Computed values

crystal & symmetry & system & observed & method & remark & result \\
\hline
Mo$_{3}$N$_{2}$ & R3m & - & - & vdW-DF-C09 & - & calculated band gap 0.00 eV \\
rhombohedral Bi2Se3 & R-3m & - & volume 28.38 Å³/atom (diffraction) & PBE+D3(BJ) & - & mean atomic volume 28.2 A^3/atom \\
rutile germania & P4$_{2}$/mnm & - & density 6.239 g/cm³ (α, tetragonal, 293 K), a = 4.395, c = 2.859 Å (rutile) & PBEsol & - & theoretical density 6.144 g/cm^3; mean distance to the closest neighbouring atom 1.885 Å; unit-cell parameter a 4.426 Å; lattice parameter c 2.887 Å; shortest distance between germanium and a neighbouring atom 1.885 Å \\
Au2PbBi2 & Cmcm & on the lattice of Au2PbSb2 & - & PBE & - & electronic density of states near the Fermi level (within about 0.2 eV) 0.520 states/eV per atom \\
LiAg$_{2}$ & P6/mmm & - & - & PBEsol & - & electronic density of states near the Fermi level (within about 0.2 eV) 0.282 states/eV per atom; avg. Fermi velocity v$_{F}$ 11.14 10⁵ m/s \\
BaPbHf2O6 & P4/mmm & - & - & TPSS & doubtful: it includes the strain energy of another functional's geometry & ΔE$_{f}$ -3.03 eV per atom \\
cadmium metastannate (CdSnO$_{3}$) & R32 & - & CdSnO3 (perovskite): band gap 3.0 eV & HSE06@PBE & - & calculated band gap 2.04 eV \\
HfTi$_{2}$N$_{3}$ & P-3m1 & - & - & vdW-DF-cx & - & electronic density of states near the Fermi level (within about 0.2 eV) 0.341 states/eV per atom \\
2H-WTe2 & P63/mmc & - & WTe2 (Pmn21): Young's modulus 149.1 GPa (monolayer) & rev-vdW-DF2 & - & modulus of rigidity (Hill average) 33.17 GPa; polycrystalline Young's modulus (Hill) 78.11 GPa; c$_{11}$ 133.9 GPa; c$_{12}$ 25.85 GPa; c$_{13}$ 11.67 GPa \\
Zn3SiTe & Pmmm & - & - & PET-MAD-S 1.6 (machine-learned potential) & doubtful: it relaxed to a cell whose proportions differ from the given one's by over 8% & bulk elastic modulus 47 GPa \\
BaZrAu$_{4}$Al$_{4}$ & P4mm & - & - & MACE-MPA-0 (machine-learned potential) & - & mean atomic volume 20.7 A^3/atom \\
ordered HgS$_{0.5}$Te$_{0.5}$ & P3m1 & -1% axial strain in the [0001] direction & - & PW91 & - & strain energy per atom 0.578 meV/atom; applied uniaxial stress (σ > 0 for tension) -0.549 GPa \\